Calculated properties

compound; space group; case; theory; remark; result; measured
orthorhombic Hf3Rh6Zn2Ga; Immm; at 5 GPa; r2SCAN; -; lowest optical phonon frequency at Γ (imaginary shown as negative) 89.86 cm^-1; -
MgZnTe2; Pmc21; -1.2% biaxial strain in the (100) plane; CHGNet 0.3.0 (machine-learned potential); -; "strain energy Es 1.202 meV/atom; average in-plane stress (tensile positive) -0.485 GPa"; -
rhombohedral ScIn3AlN5; R3m; +2% uniaxial strain along [1-100]; HSE06; -; average volume per atom 14.3 Å³ per atom; -
zincblende AlAs; -; -0.75% biaxial strain in the (001) plane; r2SCAN; without LO-TO splitting; ω_max(Γ) 363 cm^-1; unstrained AlAs (zinc blende, F-43m): highest zone-centre phonon = 363 cm⁻¹ (Raman)
monoclinic Ba2Y2Ag2SeS5; Cm; -; PBEsol; -; formation energy from the elements -1.65 eV atom⁻¹; -
B2 CoGa; -; at 6 GPa; r2SCAN; -; "unit cell dimension a 2.817 Å; density ρ 9.553 g/cc; average nearest-neighbor distance ⟨dNN⟩ 2.440 Å; minimum first-shell distance around Co 2.440 Å; first-shell Co bond distance (max.) 2.440 Å; volume strain εV -2.761 %"; CoGa (CsCl (B2) type, Pm-3m) at ambient pressure: a = 2.87 Å
TiMo5; C2/m; -; r2SCAN; -; average volume per atom 15.6 Å³ per atom; -
LaIr3Pt2; P6/mmm; -; PBEsol; without LO-TO splitting; ω_max(Γ) 217 cm^-1; -
SrRh3Zn2; P6/mmm; -; SevenNet-0 (machine-learned potential); -; average volume per atom 18.2 Å³ per atom; -
rhombohedral CaMnF6; R-3; -4.5% uniaxial strain along [0001]; PBEsol; doubtful: two programs disagree under PBEsol; lowest optical phonon frequency at Γ (imaginary shown as negative) 68.30 cm^-1; -
monoclinic La3Y3Bi3TeSe2; Cm; -; rVV10; -; calculated energy band gap 0.00 eV; -
tetragonal MgY2Cu; P4mm; -; vdW-DF; doubtful: it includes the strain energy of another functional's geometry; formation energy from the elements -0.06 eV atom⁻¹; -
cubic FeNbF6; Fm-3m; -; PBEsol; -; formation energy from the elements -2.58 eV atom⁻¹; -
zincblende BeSe; -; -; HSE06; without LO-TO splitting; ω_max(Γ) 512 cm^-1; BeSe (F-43m): highest zone-centre phonon = 501 cm⁻¹ (film, Raman scattering)
TlLiZn3O4; Cm; -; PBEsol; -; hole eff. mass (directional harmonic avg.) 0.810 m₀; -
monoclinic Ta2PdAuAl2; C2/m; -; mBEEF; -; calculated energy band gap 0.00 eV; -
cubic Mg6GeO8; Fm-3m; -; PET-OMat-S (machine-learned potential); -; "lowest optical phonon frequency at Γ (imaginary shown as negative) 196.8 cm^-1; mean phonon thermal conductivity κph at a temperature of 300 K 11.80 W/(m K); Tr(κL)/3 at room temperature with zero isotopic mass variance 12.07 W/(m K)"; -
monoclinic CsRb3Br8; Cm; -; PET-OMat-S+D3(BJ) (machine-learned potential); -; "modulus of rigidity (Hill average) 3.09 GPa; isotropic Young's modulus in the Voigt–Reuss–Hill (VRH) scheme 8.47 GPa; maximum zone-centre phonon frequency ω_max of the modelled cell 213.4 cm^-1; mixing energy relative to CsBr2 and RbBr2 in the C2/m structure 2.630 meV/atom; Poisson's ratio (Hill) 0.371; isotropic aggregate VP 2.116 km s⁻¹"; -
rutile SnO2; P4_2/mnm; -; optB88-vdW; -; average volume per atom 12.7 Å³ per atom; volume = 11.91 Å³/atom (diffraction)
BaO4Br2; Ccce; -; r2SCAN; -; ε(0) 6.1; -
trigonal B2NP; P3m1; +1% biaxial strain in the (10-10) plane; GFN1-xTB (tight binding); -; lowest optical phonon frequency at Γ (imaginary shown as negative) 270.0 cm^-1; -
BaTe3; P-421m; -; PBEsol; -; formation energy from the elements -0.92 eV atom⁻¹; -
monoclinic As2Te2Se; P2_1/m; -; PET-OMat-S (machine-learned potential); -; lowest optical phonon frequency at Γ (imaginary shown as negative) 29.81 cm^-1; -
monoclinic Mo4Se7S; Cm; on the lattice of Zr4Se7S; rVV10; -; "density of states N(E) averaged over approximately EF ± 0.4 eV 0.808 states/eV per atom; degree of spin polarisation around EF 3.43 %; largest atomic spin magnetic moment 0.214 Bohr magnetons"; -
Al3BN2As2; P3m1; -; optB86b-vdW; -; formation energy from the elements -0.58 eV atom⁻¹; -
zincblende SiGe; F-43m; +3% shear strain between [001] and [110]; HSE06; -; calculated energy band gap 0.96 eV; Si0.5Ge0.5 (alloy, amorphous): optical gap = 1.45 eV (film, hydrogenated a-Si,Ge:H, about 50 at.% Ge, glow discharge, Tauc plot)
hexagonal W3MoSe8; P-6m2; +2.4% biaxial strain in the (0001) plane; r2SCAN+rVV10; -; "strain energy Es 16.82 meV/atom; average in-plane stress (tensile positive) 5.241 GPa"; -
MgZn5Te6; P3m1; -; PET-OMat-S (machine-learned potential); -; K0 40 GPa; -
GaAlAs2; P3m1; +1% biaxial strain in the (0001) plane; PET-MAD-S 1.6 (machine-learned potential); -; average volume per atom 23.3 Å³ per atom; -
tetragonal AgCuCdSnS4; I-4; -; HSE06; -; average volume per atom 23.1 Å³ per atom; -
TaRu2; Cmmm; -; r2SCAN; -; density of states N(E) averaged over approximately EF ± 0.2 eV 0.929 states/eV per atom; -
orthorhombic TiAgB; Cmcm; -; r2SCAN; -; average volume per atom 12.6 Å³ per atom; -